{"compound": "w-BN", "method": "GFN1-xTB (tight binding)", "remark": "doubtful", "electron effective mass m* [m₀]": 1.34}
{"compound": "AlB2-type TaB2", "space_group": "P6/mmm", "method": "SCAN", "remark": "doubtful", "electronic density of states near the Fermi level (within about 0.4 eV) [states/eV per atom]": 0.295}
{"compound": "Pt₂Al₃", "space_group": "P3̄m1", "system": "(0001) plane strained biaxially by +3%", "method": "DFT (PBEsol)", "phonon-induced electrical resistivity parallel to the basal plane at 300 K [uOhm cm]": 6.535, "phonon resistivity ρph parallel to c at T = 300 K [uOhm cm]": 10.71, "total EPC strength λ": 0.194, "average distance an electron travels between collisions at 300 K [nm]": 23.88}
{"compound": "alpha-Ti", "space_group": "P63/mmc", "system": "at 6 GPa", "method": "GFN1-xTB (tight binding)", "atomic volume [Å^3/atom]": 17.6, "experiment": "Ti (P63/mmc) at ambient pressure: volume 17.66 Å³/atom (diffraction)"}
{"compound": "zinc-blende CdTe", "space_group": "F-43m", "system": "+1.5% biaxial strain in the (001) plane", "method": "mBJ", "electron effective mass m* [m₀]": 0.14, "experiment": "unstrained CdTe (zincblende, F-43m): electron mass 0.1 m_e (300 K)"}
{"compound": "α-Sn", "space_group": "Fd-3m", "system": "+1% biaxial strain in the (001) plane", "method": "DFT (PBE)", "electronic density of states near the Fermi level (within about 0.2 eV) [states/eV per atom]": 0.065, "energy difference ΔE with respect to the unstrained lattice [meV per atom]": 1.261, "average of the two in-plane principal stresses (tension taken as positive) [GPa]": 0.546}
{"compound": "In2GaP3", "space_group": "P-3m1", "method": "PET-OMAD-S (machine-learned potential)", "atomic volume [Å^3/atom]": 19.0}
{"compound": "NaLi₂P", "space_group": "Fm3̄m", "method": "DFT (PBEsol)", "hole conductivity effective mass (directional harmonic mean) [m₀]": 0.359, "GH [GPa]": 30.07, "aggregate Young's modulus Y (VRH) [GPa]": 72.34, "elastic tensor component C11 [GPa]": 73.84, "elastic tensor component C12 [GPa]": 23.93}
{"compound": "zinc-blende ZnSe", "system": "(001) biaxial strain, ε∥ = -2.4%, ε⊥ = 0", "method": "DFT (PBEsol)", "energy difference ΔE with respect to the unstrained lattice [meV per atom]": 13.91, "average of the two in-plane principal stresses (tension taken as positive) [GPa]": -3.889}
{"compound": "B2 ZrRu", "space_group": "Pm3̄m", "system": "at 8 GPa", "method": "r2SCAN meta-GGA", "electronic density of states near the Fermi level (within about 0.2 eV) [states/eV per atom]": 0.257, "Fermi velocity averaged over the Fermi surface [10⁵ m/s]": 7.859}
{"compound": "rutile GeO₂", "method": "DFT (PBEsol)", "bulk elastic modulus [GPa]": 230, "experiment": "bulk modulus 259 GPa (tetragonal)"}
{"compound": "NaAs3", "space_group": "R-3m", "method": "DFT (PBEsol)", "lowest ω_opt(Γ) (< 0 if imaginary) [cm⁻¹]": -84.34}
{"compound": "BaCO₃", "space_group": "R3m", "system": "uniaxially strained by +3% along [0001]", "method": "PBE+D3(BJ)", "remark": "doubtful", "hole conductivity effective mass (directional harmonic mean) [m₀]": 2.519}
{"compound": "C40 CrSi2", "space_group": "P6222", "method": "DFT (PBEsol)", "GH [GPa]": 167.1, "aggregate Young's modulus Y (VRH) [GPa]": 396.7, "elastic tensor component C11 [GPa]": 434.3, "elastic tensor component C12 [GPa]": 73.72, "elastic tensor component C13 [GPa]": 111.7, "experiment": "shear modulus 147 GPa, Young's modulus 347 GPa, C11 372.2 GPa (single crystal), C12 45.3 GPa (single crystal), C13 82.6 GPa (single crystal)"}
{"compound": "Li₂ZrN₂", "space_group": "P3̄m1", "system": "uniaxially strained by +2% along [112̄0]", "method": "DFT (PBEsol)", "lowest ω_opt(Γ) (< 0 if imaginary) [cm⁻¹]": 190.5, "lattice thermal conductivity perpendicular to the c axis at 300 K [W m-1 K-1]": 14.01, "c-axis component of the lattice thermal conductivity tensor at 300 K [W m-1 K-1]": 6.889}
{"compound": "SrSi2", "space_group": "P6/mmm", "method": "DFT (PBE)", "electronic density of states near the Fermi level (within about 0.2 eV) [states/eV per atom]": 0.602, "Fermi velocity averaged over the Fermi surface [10⁵ m/s]": 6.023, "elastic tensor component C11 [GPa]": 43.77, "elastic tensor component C12 [GPa]": 82.52, "elastic tensor component C13 [GPa]": 29.88, "elastic tensor component C33 [GPa]": 86.35}